First-principles data

We ran PET-MAD-S 1.6 (machine-learned potential) on W4MoN5 (P-6m2) (-0.8% biaxial strain in the (0001) plane) and found that its cell volume per atom is 10 Å³ per atom.
When ordered AlP$_{0.6}$As$_{0.4}$ (R3m) is calculated with PET-OMat-S (machine-learned potential), the cell volume per atom is 22 Å³ per atom.
When FeInO$_{3}$ (Pm$\bar{3}$m) (on the lattice of LaFeO3) is calculated with PBEsol, the mean nearest-neighbour (NN) spacing is 2.061 Å and the average In-site bond length (12 nearest neighbors) is 2.692 Å.
We ran r2SCAN on BiAgAuPd (R$\bar{3}$m) (at 20 GPa) and found that its density of electronic states g(E) within roughly 0.2 eV on either side of the Fermi level is 0.248 states/eV per atom.
We ran PBE on MnCoNiSi (F-43m) (remark: without LO-TO splitting) and found that its top zone-centre optical mode is 288 1/cm.
When hcp Sc (P6$_{3}$/mmc) is calculated with r2SCAN, the lattice parameter along the a axis is 3.329 Å, the length of lattice vector c is 5.192 Å, the density is 2.997 g/cm^3, the mean nearest-neighbour (NN) spacing is 3.230 Å, the shortest Sc nearest-neighbour distance is 3.230 Å and the longest Sc–neighbour distance in the first coordination sphere is 3.329 Å. In experiments on it, a = 3.308, c = 5.267 Å (close-packed hexagonal) and the density is 2.99 g/cm³ (α, 293 K).
When Ga$_{2}$CrO$_{4}$ (Fd$\bar{3}$m) is calculated with PBE (remark: not the ground state; doubtful), the density of electronic states g(E) within roughly 0.4 eV on either side of the Fermi level is 0.491 states/eV per atom.
We ran PBE on YCo$_{2}$Si$_{2}$ (I4/mmm) (on the lattice of Co2HfSi2) and found that its mean nearest-neighbour (NN) spacing is 2.351 Å and its average Y-site bond length (16 nearest neighbors) is 2.969 Å.
When CrCoGe$_{2}$ (P2$_{1}$) (-3% uniaxial strain along [001]) is calculated with PET-OMat-S (machine-learned potential), the strain energy per atom is 6.796 meV/atom and the uniaxial stress (tension positive) is -5.715 GPa.
We ran r2SCAN on Pb$_{2}$F$_{2}$ClBr (P4mm) (remark: doubtful) and found that its directional harmonic mean hole mass ⟨1/m$_{h}$*⟩⁻¹ is 1.384 m₀.
When ordered Cd$_{0.5}$Zn$_{0.5}$S$_{0.5}$Se$_{0.5}$ (P3m1) (at 2 GPa) is calculated with Stillinger-Weber (force field) (remark: without LO-TO splitting), the top zone-centre optical mode is 436 1/cm.
When ZnSiN$_{2}$ (R3m) (-2.25% uniaxial strain along [11-20]) is calculated with PBE (remark: without LO-TO splitting), the top zone-centre optical mode is 993 1/cm.
We ran PBE on ordered In$_{0.5}$Ga$_{0.5}$P (P3m1) and found that its lattice parameter along the a axis is 4.042 Å, its length of lattice vector c is 6.677 Å, its density is 4.334 g/cm^3, its mean nearest-neighbour (NN) spacing is 2.437 Å, its shortest P nearest-neighbour distance is 2.387 Å and its longest P–neighbour distance in the first coordination sphere is 2.580 Å.
We ran PBE on ZnHg$_{2}$Te$_{3}$ (Imm2) (-2.25% uniaxial strain along [100]) and found that its calculated VBM–CBM gap is 0.0 eV.
We ran r2SCAN on ScLuSi$_{2}$O$_{7}$ (C2/c) and found that its electron band mass is 2.90 m₀.
When NbCoO$_{4}$ (Cmmm) (at 5 GPa) is calculated with PBEsol, the cell volume per atom is 10 Å³ per atom. When NbCoO4 (C2/m) at ambient pressure is measured, the volume is 11.76 Å³/atom (diffraction).
We ran PBE on delta-WN (P-6m2) (-1.2% biaxial strain in the (0001) plane) and found that its strain perpendicular to the (0001) plane is 1.029 %.
We ran MACE-MPA-0+D3(BJ) (machine-learned potential) on CdI2-type SnSe$_{2}$ (-0.5% biaxial strain in the (0001) plane) and found that its strain energy per atom is 0.476 meV/atom and its mean in-plane stress σ$_{∥}$ (positive = tensile) is -0.601 GPa.
When TaWMo2Se8 (Cm) (+1.5% uniaxial strain along [001]) is calculated with PBE+D3(BJ) (remark: doubtful), the density of electronic states g(E) within roughly 0.4 eV on either side of the Fermi level is 0.267 states/eV per atom.
We ran PBE on GeSi$_{2}$N$_{4}$ (Pm) (-2% uniaxial strain along [001]) and found that its directional harmonic mean hole mass ⟨1/m$_{h}$*⟩⁻¹ is 1.186 m₀, its strain energy per atom is 3.840 meV/atom and its uniaxial stress (tension positive) is -5.033 GPa.
We ran PBEsol on Mo$_{2}$Ti$_{5}$C$_{3}$N$_{4}$ (Cm) and found that its shortest Ti nearest-neighbour distance is 2.078 Å and its longest Ti–neighbour distance in the first coordination sphere is 2.146 Å.
When SnCuAg$_{2}$ (Pm) (+3.6% uniaxial strain along [010]) is calculated with PBE, the lattice parameter along the a axis is 5.097 Å, the unit cell dimension b is 4.838 Å, the length of lattice vector c is 5.862 Å, the density is 9.145 g/cm^3, the mean nearest-neighbour (NN) spacing is 2.837 Å and the shortest Ag nearest-neighbour distance is 2.805 Å.
When Re$_{2}$TiTa (P2/m) (-1.5% biaxial strain in the (001) plane, other dimensions held) is calculated with PET-OMAD-S (machine-learned potential), the strain energy per atom is 12.39 meV/atom and the mean in-plane stress σ$_{∥}$ (positive = tensile) is -8.925 GPa.
When Ti$_{2}$SrPbO$_{6}$ (P4mm) is calculated with GW (G0W0 from PBE), the calculated VBM–CBM gap is 3.3 eV. When Pb0.5Sr0.5TiO3 (alloy) is measured, the optical gap is 3.55 eV (film).
We ran CHGNet 0.3.0 (machine-learned potential) on spinel ZnIn2O4 (Fd-3m) (+2% uniaxial strain along [111]) and found that its strain energy per atom is 1.965 meV/atom and its uniaxial stress (tension positive) is 2.400 GPa.
When Cu$_{2}$NF (P$\bar{4}$m2) is calculated with SevenNet-0 (machine-learned potential), the frequency of the lowest Γ-point optical mode (negative values denote imaginary frequencies) is -56.26 1/cm.
When NbIr3 (Pm-3m) is calculated with r2SCAN, the density of electronic states g(E) within roughly 0.2 eV on either side of the Fermi level is 0.345 states/eV per atom, the ⟨v$_{F}$⟩ is 6.510 10⁵ m/s, the G$_{Hill}$ is 218.1 GPa, the VRH-averaged elastic modulus E is 539.2 GPa, the C11 is 560.7 GPa and the C12 is 230.3 GPa.
When Al$_{3}$P$_{2}$Sb (P3m1) is calculated with AM05, the cell volume per atom is 23 Å³ per atom.
We ran GFN1-xTB (tight binding) on a 2D slab of MoSe$_{2}$ (+2% uniaxial strain in its plane, at right angles to a shortest lattice vector) and found that its frequency of the lowest Γ-point optical mode (negative values denote imaginary frequencies) is 136.7 1/cm.
We ran PET-MAD-S 1.6+D3(BJ) (machine-learned potential) on PtHfS$_{4}$ (P2/m) (+0.75% biaxial strain in the (100) plane) and found that its cell volume per atom is 21 Å³ per atom.
When AlIn (Imma) is calculated with PBE, the heat of formation is 0.2 eV atom⁻¹.
When InBN$_{2}$ (P$\bar{6}$m2) is calculated with rVV10, the cell volume per atom is 15 Å³ per atom.